{"formula": "GeSi5", "sg": "Imm2", "case": "+3% uniaxial strain along [001], other dimensions held", "xc": "CHGNet 0.3.0 (machine-learned potential)", "lowest optical phonon at the zone centre (negative if imaginary) [cm⁻¹]": 95.21}
{"formula": "Ba2AgSb", "sg": "Fm-3m", "case": "+1.12% shear, axes [110] and [001]", "xc": "PBE", "mean distance to the nearest neighbour [Å]": 3.604, "shortest distance from Sb to its first shell of neighbours [Å]": 3.609, "longest distance from Sb to its first shell of neighbours [Å]": 3.641}
{"formula": "MgZnSn2O6", "sg": "R3", "xc": "rigid-ion Morse (force field)", "shear modulus (Hill average) [GPa]": 64.35, "Young's modulus (Hill average) [GPa]": 168.8, "elastic constant C11 [GPa]": 288.2, "elastic constant C12 [GPa]": 115.1, "elastic constant C13 [GPa]": 81.46, "elastic constant C33 [GPa]": 228.0}
{"formula": "ZnTe", "sg": "P6422", "xc": "PBEsol", "lowest optical phonon at the zone centre (negative if imaginary) [cm⁻¹]": 50.00}
{"formula": "In2AgCu", "sg": "P-6m2", "xc": "PBEsol", "resistivity times mean free path, ρλ (mean over directions) [10⁻¹⁶ Ω m²]": 9.279, "resistivity times mean free path, ρλ (in the basal plane) [10⁻¹⁶ Ω m²]": 8.847, "resistivity times mean free path, ρλ (along c) [10⁻¹⁶ Ω m²]": 10.28, "Poisson's ratio (Hill average)": 0.405, "longitudinal speed of sound in a polycrystal [km/s]": 3.367, "transverse speed of sound in a polycrystal [km/s]": 1.348}
{"formula": "CoNiB", "sg": "Fmmm", "xc": "r2SCAN", "density of states within about 0.2 eV of the Fermi level [states/eV per atom]": 0.802, "spin polarisation near the Fermi level [%]": -44.59, "largest spin moment on one atom [μB]": 1.278}
{"formula": "Cs2AgYF6", "sg": "Fm-3m", "xc": "LDA", "mean electronic relative permittivity": 2.661, "long-wavelength refractive index (mean over directions)": 1.631, "birefringence (extraordinary less ordinary index)": 0.000}
{"formula": "NiIn2", "sg": "P-3m1", "xc": "PBE", "lowest optical phonon at the zone centre (negative if imaginary) [cm⁻¹]": 60.43}
{"formula": "HfZr3S8", "sg": "R-3m", "xc": "SevenNet-0 (machine-learned potential)", "formation energy [eV per atom]": -1.4}
{"formula": "Zr2Al3C4", "sg": "P63/mmc", "case": "-2% equibiaxial strain in (11-20)", "xc": "PBE", "calculated band gap [eV]": 0.0}
{"formula": "GeScSbTe4", "sg": "I-4m2", "xc": "MACE-MPA-0 (machine-learned potential)", "volume [Å³ per atom]": 31}
{"formula": "La3Si2N3O4", "sg": "I-4m2", "xc": "r2SCAN+D3(BJ)", "calculated smallest direct gap [eV]": 2.174}
{"formula": "tetragonal K2SnCl6", "case": "-1.5% axial strain in the [001] direction", "xc": "LDA", "electron effective mass [electron masses]": 0.52}
{"formula": "SnSi3", "sg": "R3m", "xc": "GFN1-xTB (tight binding)", "lowest optical phonon at the zone centre (negative if imaginary) [cm⁻¹]": 57.04}
{"formula": "rhombohedral LaFeO3", "sg": "R-3c", "case": "no spin", "measured": "LaFeO3 (Pnma): volume 12.10 Å³/atom (50 K, diffraction)", "xc": "optB86b-vdW", "volume [Å³ per atom]": 11}
{"formula": "Cs3Cl2Br", "sg": "Immm", "case": "-3.6% axial strain in the [100] direction", "xc": "r2SCAN", "electron effective mass [electron masses]": 0.39}